Computed values

Crystal	Space group	Case	experimental value	Functional	Remark	Result
Ta9Pd25Si2	Cm	closely spaced dopants	-	HSE06 hybrid DFT	doubtful: it includes the strain energy of another functional's geometry	pair association energy (negative favors association) 1.099 eV
GaMoO4F	P4/nmm	(001) surface, 8.0 Å film	-	HSEsol	-	calculated lowest direct bandgap 4.515 eV
Sc6CrTe2	P-62m	Se replacing Te (Se_Te), 1 of 6 replaced	-	r2SCAN meta-GGA	-	substitutional energy -0.5 eV
OsSi2	Cmce	Rh substituting for Os (site 2 of 2), 1 in 8	undoped OsSi2 (β-FeSi2 type, orthorhombic, Cmce): band gap = 1.4 eV (300 K, indirect)	DFT (PBEsol)	-	calculated largest energy gap near the Fermi level 0.705 eV; calculated gap between the highest occupied and lowest unoccupied levels 0.000 eV
Al3InSe10	P1	-	-	Hartree-Fock	doubtful: it includes the strain energy of another functional's geometry	enthalpy of mixing ΔH_mix from the Cc end members In2Se5 and Al2Se5 10.42 meV per atom
CdHgSSe	Pmn21	(100) surface, 10.6 Å film	-	DFT-LDA	doubtful: it includes the strain energy of another functional's geometry	surface energy σ 0.3 J m⁻²
Cs3NaPb4	P21/m	As replacing Pb (As_Pb) (5-fold site), 1 of 16 replaced	-	HSE06 hybrid DFT	-	calculated largest energy gap near the Fermi level 0.221 eV; calculated gap between the highest occupied and lowest unoccupied levels 0.000 eV
scheelite-type zirconium germanate	-	Se replacing Ge (Se_Ge), 1 of 4 replaced	-	r2SCAN+rVV10	-	substitutional energy 5.0 eV
B2 PdIn	-	Mo replacing Pd (Mo_Pd), 1 of 16 replaced	-	r2SCAN meta-GGA	-	lattice parameter a 3.269 Å; mean dopant–neighbour distance over the 8 closest atoms 2.838 Å; ΔV_atom/V_atom 0.176 %
RuInO4	-	(001) film, about 8 Å thick (on the ordered crystal's own axes), with Se for the outermost O	-	DFT (PBEsol)	-	calculated bandgap 0.0 eV
SrAg3Al2	P6/mmm	Pd substituting for Ag, 1 in 18	-	vdW-DF2	-	substitutional energy -1.3 eV
ZrNi5Al4	P4/mmm	neutral Zr vacancy defect (Vac_Zr), calculated in a cell of 40 atoms	-	TM	-	electronic DOS in a window of about ±0.4 eV centered on the Fermi energy 0.535 states/eV per atom
Rb3KC4O4	Amm2	-	-	SCAN	doubtful: it includes the strain energy of another functional's geometry	heat of formation -1.0 eV atom⁻¹
Ti2Al3(110) slab	P4/m	4.4 Å thin film	-	r2SCAN meta-GGA	-	surface energy σ 2.3 J m⁻²
IrCuO4(110) slab	I41md	8.8 Å thin film	-	r2SCAN meta-GGA	-	vacuum work function 6.7 eV
HgSbP	P3m1	-	-	DFT (PBEsol)	without LO-TO splitting	highest-frequency Γ mode without LO–TO splitting 256 cm-1
Cs2Cu2ZrTe4	C222	-	-	HISS	-	calculated largest energy gap near the Fermi level 2.190 eV; calculated gap between the highest occupied and lowest unoccupied levels 2.190 eV
Sn6As2Se3S	P-1	neutral Se vacancy defect (Vac_Se) (site 2 of 2), calculated in a cell of 36 atoms	-	r2SCAN meta-GGA	-	average outward displacement of the defect's nearest neighbors -0.035 Å; maximum host-atom displacement Δr_max 0.372 Å
dihafnium silicide (Hf2Si)	I4/mcm	-	a = 6.48, c = 5.21 Å (tetragonal)	r2SCAN meta-GGA	-	lattice parameter a 6.551 Å; lattice parameter c 5.163 Å
Mg2AuAg	-	(110)-oriented film, ca. 9 Å thick, outermost silver exchanged for palladium	-	DFT (PBEsol)	doubtful: the k-mesh, or the interpolation on it, may be too coarse	vacuum work function 4.1 eV
La2PdAl2	C2/m	Ga replacing Al (Ga_Al) (4-fold site), 1 of 12 replaced	-	r2SCAN+rVV10	-	substitutional energy -0.2 eV
Sc4Sb3Se	Cmmm	Sn replacing Sb (Sn_Sb) (site 1 of 2), 1 of 12 replaced	-	r2SCAN+SOC	-	electronic DOS in a window of about ±0.4 eV centered on the Fermi energy 0.294 states/eV per atom
CdF2	P42/mnm	(110) surface, 10.8 Å film	bulk CdF2 (Fm-3m): smallest direct gap = 8.4 eV	HSE06 hybrid DFT	-	calculated lowest direct bandgap 4.475 eV
SrCu4As2	P42/mnm	neutral Sr vacancy defect (Vac_Sr), calculated in a cell of 28 atoms	-	r2SCAN meta-GGA	-	electronic DOS in a window of about ±0.4 eV centered on the Fermi energy 0.291 states/eV per atom